According to MS-B86bl, AlGa2InAs4 (I-4, no. 82) has a computed band gap of 0.73 eV.

According to DFT (r2SCAN), Zn6CuMn (P4/mmm, no. 123) (ε_biax = -1% in the (001) plane) has a wavenumber of the lowest-lying optical phonon at the Brillouin zone centre (negative if imaginary) of 100.8 cm⁻¹.

At the PBEsol+D3 level, LaAuS2 (P21/m) (remark: doubtful) shows a m_e* of 0.55 m0.

At the hybrid DFT (HSE06) level, AlGaScN3 (P3m1, no. 156) (uniaxial [1-100] strain of -1%) shows a computed minimum direct energy gap of 3.194 eV.

According to DFT (LDA), FrLi3S2 (P-3m1) (-1% biaxial strain in the (10-10) plane) has a computed band gap of 2.31 eV.

According to GAM, TaAl5 (Cm) has a density of states within about 0.2 eV of the Fermi energy of 0.358 states/eV per atom.

At the DFT (PBEsol) level, lithium gallium disulfide (I-42d, no. 122) shows a wavenumber of the lowest-lying optical phonon at the Brillouin zone centre (negative if imaginary) of 108.8 cm⁻¹, a mean electronic dielectric constant ε_∞ of 5.040, a mean long-wavelength refractive index of 2.245 and a linear birefringence (e-ray index minus o-ray index) of 0.072.

At the r2SCAN+D3(BJ) level, NaAlH4 (Cmcm) shows a V/N of 12.6 Å3/atom. Experiment gives NaAlH4 (I41/a) a volume of 11.92 Å³/atom (diffraction).